Simulation summary

PET-OMat-S (machine-learned potential) predicts that Hf4AuZn (C2/m, monoclinic) has a shear modulus (Hill average) of 53.53 GPa and a Young's modulus (Hill average) of 139.3 GPa. PBEsol gives a neutral Si vacancy (site 1 of 4) in GeSi2N4 (Pm) (28-atom cell) (remark: doubtful: the moment doesn't fit the electron count, so bands are partly filled on this k-mesh) a net spin moment of the cell of 2.561 μB and a largest spin moment on one atom of 0.478 μB. PW91 predicts that Mg2ZnSi3N6 (010) (Cm, monoclinic) (thickness t = 9.2 Å) has an ionization energy of 4.83 eV. PBEsol predicts that the (11-20) surface of LiFeN (P63mc) (5.9 Å film) (remark: doubtful) has a surface energy of 1.90 J/m². LDA predicts that C (Fmmm) has a volume of 8.7 Å³ per atom. Measurements on C (Fmmm) find a volume of 8.74 Å³/atom (diffraction). LDA predicts that Co2PdNi2 (110) (I4mm, tetragonal) (thickness t = 3.5 Å) has a mean distance to the nearest neighbour of 2.321 Å, a distance between the film's outermost nuclei of 1.992 Å and a shortest distance between two atoms of 2.268 Å. MACE-MPA-0 (machine-learned potential) predicts that the (110) facet of schiavinatoite (BNbO4) (thickness t = 8.8 Å) has a surface energy of 1.25 J/m². r2SCAN+rVV10 predicts that S_Mo× in VMoSTe3 (P3m1, trigonal) (24-atom cell, chemical potentials of the pure elements) (remark: doubtful: it includes the strain energy of another functional's geometry) has a formation energy of 4.11 eV.